With DD-r2SCANH, we obtain for TaVP$_2$O$_{10}$ [P4mm] a computed energy gap of 3.51 eV.
With PBEsol+DMFT, we obtain for a film, in (10-10) orientation, of LaScPd$_2$Ga$_2$ (about 12 Å thick, with Zn for the outermost Ga) a computed energy gap of 0.00 eV.
Calculations on CrBr2 [P42/mnm] with HISS yield a computed energy gap of 4.03 eV.
In the lab, bulk RuAl2 (Fddd) shows a band gap of 0.3 eV (polycrystal, 95% dense, Arrhenius fit of resistivity above 500 K). Calculations on the (101) surface of RuAl2 [I4/mmm] (8.8 Å film) with HSE06 yield a computed energy gap of 0.00 eV.
Calculations on the (010) surface of Au$_4$Sn$_2$Bi$_3$ [C2/m] (4.2 Å film) with HSE06 yield a computed energy gap of 0.00 eV.
Calculations on the (110) surface of FeW3 [Fm-3m] (8.7 Å film) with r2SCAN+rVV10 yield a computed energy gap of 0.00 eV.
With PBEsol, we obtain for the (110) surface of Ba5Zn4Ga [P4/mmm] (8.5 Å film) a computed energy gap of 0.00 eV.
With PBEsol+DMFT, we obtain for Sr2RhAgN [P4/mmm] a computed energy gap of 0.00 eV.